{"formula": "C14H9I", "sg": "Pnma", "case": "at 1.5 GPa", "xc": "r2SCAN+D3(BJ)", "theoretical direct band gap [eV]": 2.640}
{"formula": "CTl4Cl6O", "sg": "R3m", "xc": "DFT-HSE06", "theoretical direct band gap [eV]": 1.854}
{"formula": "orthorhombic K4Au2PBi", "sg": "No. 38", "case": "ε_[100] = +1%, uniaxial", "xc": "DFT-HSE06", "theoretical direct band gap [eV]": 1.560, "strain-induced change in total energy [meV per atom]": 0.448, "applied uniaxial stress (σ > 0 for tension) [GPa]": 0.121}
{"formula": "Hg3Zn3Se4Te2", "sg": "P3m1", "xc": "HSEsol", "theoretical direct band gap [eV]": 0.437}
{"formula": "TeO2", "sg": "C2/c", "case": "+1.5% shear strain between [100] and [010]", "xc": "r2SCAN+D3(BJ)", "theoretical direct band gap [eV]": 4.005, "measured": "unstrained TeO2 (alpha-TeO2 (paratellurite), P41212): smallest direct gap 3.79 eV (powder, diffuse reflectance spectroscopy)"}
{"formula": "triclinic GaBrI2", "sg": "No. 2", "case": "at p = 4 GPa", "xc": "r2SCAN+D3(BJ)", "theoretical direct band gap [eV]": 2.000}
{"formula": "rhombohedral ScZnGaO4 (scandium zinc gallium oxide)", "sg": "No. 160", "case": "+2.4% (0001) biaxial strain, out-of-plane dimension fixed", "xc": "DFT-r2SCAN", "theoretical direct band gap [eV]": 2.792}
{"formula": "α-Ga2O3", "sg": "No. 167", "case": "applied [0001]–[11-20] shear of +1.5%", "xc": "DFT-HSE06", "theoretical direct band gap [eV]": 4.848, "strain-induced change in total energy [meV per atom]": 0.588, "shear stress [GPa]": 1.262, "measured": "unstrained Ga2O3 (corundum, R-3c): smallest direct gap 5.32 eV"}
{"formula": "PbH4O2Br2", "sg": "C2/m", "xc": "DFT-HSE06", "theoretical direct band gap [eV]": 4.717}
{"formula": "Sr2NaO2I", "sg": "R-3m", "xc": "HSEsol", "theoretical direct band gap [eV]": 2.284}
{"formula": "tetragonal ordered Sr0.8Ca0.2O", "sg": "No. 87", "xc": "B1WC", "theoretical direct band gap [eV]": 4.747}
{"formula": "CaIn2CdCl6", "sg": "R3", "xc": "DFT-HSE06", "theoretical direct band gap [eV]": 4.497}
{"formula": "rhombohedral Al7Sb5As2", "sg": "No. 160", "xc": "r2SCAN0", "theoretical direct band gap [eV]": 2.041}
{"formula": "stannite SnCdCu2Te4", "case": "ε_[110] = +3%, uniaxial", "xc": "DFT-r2SCAN", "remark": "doubtful: the gap is so narrow that the bands may be crossed or inverted", "theoretical direct band gap [eV]": 0.079}
{"formula": "triclinic ZrSeTe", "sg": "No. 1", "xc": "HSE06+D3(BJ)", "remark": "doubtful", "theoretical direct band gap [eV]": 0.208}
{"formula": "monoclinic ordered In0.8Ga0.2P0.6As0.4", "sg": "No. 8", "xc": "evGW0@r2SCAN", "theoretical direct band gap [eV]": 1.210}